First-principles data

NbNi2Si (Fm-3m) by PBEsol → volume 12.4 Å³/atom
Li8SnPbO8 (Amm2) by r²SCAN → volume 10.6 Å³/atom
calcium nickel nitride (P4/mmm) by r²SCAN → elastic Debye temperature 505.1 K
C9Si7 (P3m1) by HSE06 → calculated band gap 0.00 eV
TaNb2WTe8 (Imm2) by r2SCAN+rVV10 (remark: doubtful: it includes the strain energy of another functional's geometry) → formation energy -0.36 eV/atom
Y4Co3Zn (Pmm2), -0.5% biaxial strain in the (010) plane by PBEsol → magnetic moment 0.15 μB/atom
CsRbWO4 (I-4), on the lattice of CsRbOsO4 by HSE06 → calculated band gap 5.89 eV
L12 Fe3Ge, +2% uniaxial strain along [001] by PBEsol → density of states within about 0.2 eV of the Fermi level 0.778 states/eV per atom, mean Fermi velocity 2.363 10⁵ m/s, spin polarisation near the Fermi level -65.52 %, largest spin moment on one atom 2.148 μB, magnetocrystalline anisotropy (positive for an easy axis) 0.043 meV/atom, magnetocrystalline anisotropy per volume (positive for an easy axis) 0.599 MJ/m³ [expt.: unstrained Fe3Ge (Pm-3m): ordered moment 2.2 μB (for Fe, by magnetisation measurements)]